DFT results

[LDA] trigonal Bi₂Te₃ in P3̄m1, +1% biaxial strain parallel to (0001): directional harmonic mean hole mass ⟨1/m_h*⟩⁻¹ = 0.380 mₑ [experiment: unstrained Bi2Te3 (R-3m): hole mass 0.21 m_e (300 K)]
[N12-SX] tetragonal TaNbTe in P4mm: calculated band-gap energy = 0.0 eV
[r²SCAN] tetragonal Ru₂CoPt₄Cu in P4/mmm, -0.5% biaxial strain parallel to (001) (remark: doubtful): average volume per atom = 14 Å³ per atom
[r²SCAN] In4Hf2GeO12 in P1: volumetric mass density = 7.915 g/cc, mean nearest-neighbour distance = 2.007 Å, unit-cell parameter a = 6.055 Å, b-axis lattice constant = 6.166 Å, lattice parameter c = 6.318 Å, average distance from the Ge site to its 6 nearest neighbors = 2.034 Å
[PBEsol] trigonal CsNiIrCl₆ in P312: G_VRH = 10.24 GPa, polycrystalline Young's modulus (Hill) = 26.81 GPa, elastic stiffness c11 = 48.78 GPa, elastic stiffness c12 = 19.17 GPa, elastic stiffness c13 = 12.88 GPa, elastic stiffness c33 = 30.66 GPa
[r²SCAN] orthorhombic Al₂TiO₅ in Pnnm, (010) in-plane biaxial strain of +3%, no out-of-plane cell relaxation (remark: doubtful): directional harmonic mean hole mass ⟨1/m_h*⟩⁻¹ = 4.285 mₑ
[HSE06] trigonal BaZn₂As₂ in P3̄m1 (remark: doubtful: it includes the strain energy of another functional's geometry): E_form = -0.8 eV atom⁻¹
[HSE06+D3] triclinic C₁₂H₈N₂O₄ in P1̄, at 1 GPa: longest center-to-vertex distance in the N coordination polyhedron = 1.338 Å, volumetric change = -5.682 %
[PBEsol] rhombohedral SrSnTi₂O₆ in R3, with the lattice vectors of SrSnHf₂O₆: bulk modulus = 31 GPa
[AM05] tetragonal WRu₂Ni₃Al₄ in P4mm: D(E) averaged from about 0.2 eV below to about 0.2 eV above E_F = 0.621 states/eV per atom
[r²SCAN] tetragonal Nb₂Rh₂GaBi in I4̄2d: average volume per atom = 19 Å³ per atom
[HSE06+D3] W2TiS5Te in Cm, +1% biaxial strain in the (001) plane: average volume per atom = 20 Å³ per atom
[LDA] hcp Y: average volume per atom = 30 Å³ per atom [experiment: volume 33.01 Å³/atom (diffraction)]
[r²SCAN+D3(BJ)] Au3Ag4Cu2Sn3 in P3m1: E_form = 0.1 eV atom⁻¹
[GW (G0W0@r²SCAN)] monoclinic AuCl₃ in P2₁/c, +0.5% biaxial strain parallel to (001): calculated E_g (direct) = 3.723 eV
[HSE06+D3(BJ)] orthorhombic C₆H₁₃ClN₂ in Cmc2₁, at 1 GPa (remark: doubtful): directional harmonic mean hole mass ⟨1/m_h*⟩⁻¹ = 6.033 mₑ